Simulation summary

## Ba₄Sb₂O [Pnma]
DFT-r2SCAN results
V/N: 38 A^3/atom
measured: Ba4Sb2O (I4/mmm): volume = 33.55 Å³/atom (diffraction)

## WZ indium arsenide
DFT-r2SCAN results
V/N: 28 A^3/atom
measured: InAs (F-43m): volume = 27.79 Å³/atom (diffraction)

## ZrGeSi [I4₁/amd], (105) surface plane
DFT-r2SCAN results
E_vac − E_F: 4.4 eV

## Mg₇Ga₈SnSe₁₂S₈ [Pc]
HSE06+D3 results
calculated energy band gap: 0.7 eV

## LaSe₂ (lanthanum diselenide) [P2₁/c]
the study of doping limits (r²SCAN+rVV10, against HSE06's band edges) results
p-type pinning energy relative to the VBM: -0.71 eV

## La₃Zn₃HfTaO₁₂ [Ia3̄]
DFT-r2SCAN results
ΔH_f: -3.1 eV/atom

## Na2ZnGeS4 [Pc]
DFT-HSE06 results
calculated energy band gap: 3.7 eV

## Cs3Tb2Te2BrCl4 [Pmmn]
r²SCAN+rVV10 results
remark: or more
maximum eigenvalue of the hole effective-mass tensor: 50 mₑ

## ZnSeO₃ (zinc selenite) [Pnma]
DFT-r2SCAN results
ε_elec from r2SCAN: 4.21

## BaLa3Sc2Mg2Ge4H3 [P4/nmm]
DFT-r2SCAN results
V/N: 21 A^3/atom

## BaSrC₃ [P1̄]
DFT-r2SCAN results
density ρ: 4.57 g/cm3
cohesion energy: 5.46 eV/atom

## FeIr₈ [I4/mmm], neutral point defect V_Fe, Fe-rich regime
DFT-r2SCAN results
E_f: 2.5 eV

## Na₁₈MnV₅Cl₃₆ [P2]
DFT-HSE06 results
remark: the magnetic order is undecided
magnetization M: 0.2 μB/atom

## BeGa₂GeAs₄ [I4̄]
r²SCAN+rVV10 results
ΔH_f: -0.3 eV/atom

## Y2RhSe [R-3m], (10-14) surface
DFT-r2SCAN results
E_vac − E_F: 3.4 eV

## CsSn7Se8S6 [R-3]
r²SCAN+rVV10 results
bulk modulus B_0: 18 GPa

## Ac₄C₉ [I4̄3d]
DFT-r2SCAN results
V/N: 17 A^3/atom

## Sr₈O₇ [Fm3̄m], neutral point defect V_Sr
DFT-r2SCAN results
change in total supercell magnetisation on introducing a vacancy: 0.00 Bohr magnetons

## Th₁₀Bi₇ [P3̄1m]
r²SCAN+rVV10 results
ΔH_f: -0.7 eV/atom

## Rb15Ag8Tb8CuCl48 [R3m]
DFT-HSE06 results
remark: 4f levels left out
calculated energy band gap: 4.7 eV

## Cs₄CaI₆ [R3̄c]
r²SCAN+rVV10 results
density ρ: 4.06 g/cm3
decomposition energy (negative if stable): 4 meV atom⁻¹
cohesion energy: 3.10 eV/atom

## LiCu2Cd2In3Se8 [Pmm2]
DFT-r2SCAN results
ε_elec from r2SCAN: 8.25

## Mg₃In₂AlP₃Se₃ [Pmn2₁]
r²SCAN+rVV10, without spin-orbit coupling, at 300 K results
DOS effective mass of electrons m_de: 0.19 mₑ
DOS effective mass m_d* for holes: 1.35 mₑ

## Zr6CuAu2 [Fmmm]
DFT-PBEsol results
V/N: 20 A^3/atom